DFT results

Cd2Zn4SeS5 in P1, +3% uniaxial strain along [001], other dimensions held by Stillinger-Weber (force field) => E(ε) − E(0) 7.413 meV/atom, uniaxial normal stress (compression negative) 3.643 GPa
LaScC in No. 59 by r2SCAN (remark: doubtful) => electron-phonon interaction constant lambda 0.444, 300 K electron mean free path 3.220 nm
HgCd$_{3}$S$_{2}$Se$_{2}$ in No. 160 by r2SCAN => V/N 21.8 Å3/atom
YGaH6 in R-3m by PBEsol => lowest optical phonon frequency at Γ (imaginary shown as negative) 127.8 cm⁻¹
HgZn3Se2Te2 in P3m1 by PET-MAD-S 1.6 (machine-learned potential) => elastic stiffness coefficient c$_{44}$ 18.31 GPa, Poisson's ratio (Hill) 0.309, polycrystalline P-wave velocity 3.539 km/s, polycrystalline shear wave velocity 1.860 km/s, elastic-constant Debye temperature T$_{D}$ 205.9 K
AgIn$_{2}$S$_{3}$I in No. 8 by HSE06 => V/N 28.9 Å3/atom
NbRuZn$_{2}$ in No. 123 by PBEsol => lowest optical phonon frequency at Γ (imaginary shown as negative) 112.7 cm⁻¹
Li$_{2}$PtGa in No. 216 by r2SCAN => V/N 13.6 Å3/atom [experimental value: volume = 13.97 Å³/atom (diffraction)]
calcium monoaluminate in No. 11, +1.6% (001) biaxial strain by HSE06 (remark: without LO-TO splitting) => highest Γ-point phonon frequency 708 cm⁻¹
CsRbHOCl in No. 1, +0.75% (001) biaxial strain by r2SCAN+D3(BJ) => E(ε) − E(0) 0.380 meV/atom, average of the two in-plane principal stresses (tension taken as positive) 0.292 GPa
LaSc2InN4 in P4/mmm by PET-MAD-S 1.6 (machine-learned potential) => G$_{VRH}$ 98.84 GPa, Hill-averaged Young's modulus 247.0 GPa, elastic stiffness coefficient c$_{11}$ 272.4 GPa, elastic stiffness coefficient c$_{12}$ 110.5 GPa, elastic stiffness coefficient c$_{13}$ 105.5 GPa, elastic stiffness coefficient c$_{33}$ 290.8 GPa
Hg$_{6}$SSe$_{2}$Te$_{3}$ in No. 6 by PBEsol => G$_{VRH}$ 13.90 GPa, Hill-averaged Young's modulus 37.91 GPa, Poisson's ratio (Hill) 0.364, polycrystalline P-wave velocity 2.858 km/s, polycrystalline shear wave velocity 1.322 km/s, elastic-constant Debye temperature T$_{D}$ 141.2 K
PtNO$_{2}$F$_{6}$ in No. 65, under an applied pressure of 2 GPa by HISS => magnetization M 0.10 Bohr magnetons per atom
PdAg in No. 187 by EAM (force field) => V/N 15.8 Å3/atom
RuCoAl$_{2}$ in No. 65 by MACE-MPA-0 (machine-learned potential) => B$_{0}$ 188 GPa
GaAsS4 in I-4 by r2SCAN => conduction-band effective mass 0.85 m_0